Computed values

crystal  symmetry  experiment  method  remark  result
ordered In0.25Ga0.75As  P-43m, #215  -  DFT-PBEsol  -  V/N 24.0 Å3/atom
L-Mg2NF  -  volume 11.00 Å³/atom (diffraction)  DFT-PBEsol  -  V/N 10.9 Å3/atom
Tl2SrP2  P63/mmc, #194  -  DFT-PBEsol  without LO-TO splitting  highest-frequency Γ mode without LO–TO splitting 243 cm⁻¹
Au2Rb3Cs3Br4  C2/m, #12  -  DFT-HSE06  doubtful: it includes the strain energy of another functional's geometry  ΔE_mix vs. Immm Rb3AuBr2 and Immm Cs3AuBr2 4.332 meV per atom